rVV10 run on Sn₂Pt₃S₃Se₇ (P3m1), neutral antisite S on the Se sublattice (site 3 of 7), simulation box of 45 atoms finished: density of states within about 0.4 eV of the Fermi level = 0.184 states/eV per atom
PBEsol run on LuFe2 (P63/mmc), Ti substituting for Lu, 8.33% Ti (remark: doubtful) finished: density of states within about 0.4 eV of the Fermi level = 1.000 states/eV per atom, spin polarisation near the Fermi level = -0.90 %, net spin moment of the cell = 31.62 μB, largest spin moment on one atom = 1.668 μB
WC run on NiSi (Pmmn), (110) surface plane, 8.8 Å slab finished: work function = 4.83 eV [experiment: NiSi (Pnma): work function = 4.82 eV]
r2SCAN run on PtNiCuAl₃ (P3m1), substitutional Cd on the Cu site, 1 of 6 replaced finished: lattice constant a = 4.218 Å, lattice constant c = 5.177 Å, mean distance from the doped site to its 14 nearest neighbours = 2.810 Å, change in volume per atom = 1.999 %
PBEsol run on hcp Co (P63/mmc) finished: spin polarisation near the Fermi level = -42.21 %, largest spin moment on one atom = 1.552 μB [experiment: ordered moment = 1.71 μB (powder, for Co)]
r2SCAN run on Cr₃GaTiSe₈ (R3m), neutral Ga self-interstitial, simulation box of 26 atoms (remark: doubtful: the moment doesn't fit the electron count, so bands are partly filled on this k-mesh) finished: net spin moment of the cell = 18.74 μB, largest spin moment on one atom = 3.043 μB
PBEsol run on CrIr₂Rh (I4/mmm), (100) surface plane, 5.7 Å slab finished: surface energy = 3.29 J/m²
MACE-MPA-0 (machine-learned potential) run on zircon-type LuVO₄ finished: volume = 13.2 Å³ per atom [experiment: volume = 12.80 Å³/atom (298 K, diffraction)]
PBEsol run on Ti₂W₃C₂N₃ (P3m1), neutral vacant N site (site 3 of 3), simulation box of 40 atoms finished: mean outward shift of the defect site's first shell of neighbours = 0.033 Å, largest shift of a host atom = 0.093 Å
HISS run on CrGe₂F₆ (P1̄), 2D sheet, 2 monolayers finished: mean electron mass = 2.02 electron masses
PET-MAD-S 1.6 (machine-learned potential) run on orthorhombic RuB₂, substitutional Ga on the Ru site, 1 of 8 replaced finished: substitution energy = 3.45 eV
HSE06 run on V₂OF₄ (C2/c) finished: calculated band gap = 2.75 eV
r2SCAN run on NaZnAsO4 (I-4) finished: calculated widest gap near the Fermi level = 3.607 eV, calculated gap between filled and empty levels = 3.607 eV
r²SCAN+D3(BJ)-ATM run on ZnTiSiO₅ (Cc), substitutional Al on the Zn site, 1 of 4 replaced finished: substitution energy = -2.30 eV
PBEsol run on L21 Zr₂TiAl finished: volume = 19.2 Å³ per atom
rMS-RPBEl run on Ag₂GaAl₄ (R3̄m), substitutional Pb on the Ag site, 1 of 8 replaced finished: density of states within about 0.4 eV of the Fermi level = 0.320 states/eV per atom